DFT results

ZnGaIO6 (space group P42nm), (110) surface by band alignment in G0W0 (on r2SCAN's bands) -> ionisation energy by G0W0 10.16 eV, electron affinity by G0W0 at the most stable face 7.27 eV
trigonal Li2La8Si6O25 (space group P3) by HSE -> computed band gap 5.46 eV
hexagonal Pd6AlSnSi (space group P-6) by GGA-PBEsol -> volume 15.0 Å³/atom
tetragonal CaLa2S4 (calcium lanthanum sulphide) (space group I-42d) by HSE -> computed band gap 3.06 eV; vs experiment: CaLa2S4 (Th3P4 type, I-43d): band gap 2.7 eV (powder)
TlMg3Zn8Te12 (space group P1) by HSEsol -> formation energy -0.62 eV/atom
LaYSn6 (space group Fm-3m), (111) surface, sites: 1 by RPA, on RPBE's structures -> adsorption energy of H in the RPA 0.37 eV, adsorption energy of CO in the RPA -0.64 eV, adsorption energy of H less that of CO in the RPA 1.00 eV
tetragonal Ni2Cu7Be8Pb (space group P4/nmm) by r²SCAN (remark: the magnetic order is undecided) -> net magnetic moment 0.02 μB/atom
15R-carborundum(01-15) surface (space group R3m) by r²SCAN (remark: may be polar) -> surface energy 3.50 J/m2; vs experiment: SiC (hexagonal, P63mc): mean surface energy 3 J/m²
W16Mo15Ru (space group Cm) by r²SCAN -> Young's modulus 358 GPa
GaN (space group P63/mmc) by HSE -> computed least direct gap 2.67 eV, computed band gap with spin-orbit coupling 2.67 eV; vs experiment: GaN (hexagonal): band gap 3.4 eV (298 K, direct, approximate); GaN (wurtzite, P63mc): band gap 3.4 eV (optical)
rhombohedral ZnAl4As4Se (space group R3m), neutral missing Al atom (v_{Al}), in the aluminum-rich limit by r²SCAN -> formation energy 4.49 eV
monoclinic Mg4InSbTe4 (space group Cm) by HSE -> volume 34.2 Å³/atom
monoclinic Al4Sb2Te2Se (space group Cc) by HSE -> computed least direct gap 2.26 eV, computed band gap with spin-orbit coupling 1.86 eV
orthorhombic NbVO5 (space group Pnma) by r²SCAN -> density 3.22 g/cm³, energy above competing phases -41 meV/atom, cohesive energy 6.31 eV/atom
Li6Ag3Ta15O44 (space group R-3) by r²SCAN -> formation energy -2.69 eV/atom
tetragonal YNi6Pt24Pb (space group P4/mmm) by r²SCAN (remark: the magnetic order is undecided) -> largest atomic moment 1.24 μB, magnetisation 0.27 T, size of the spin polarisation at Fermi level 4 %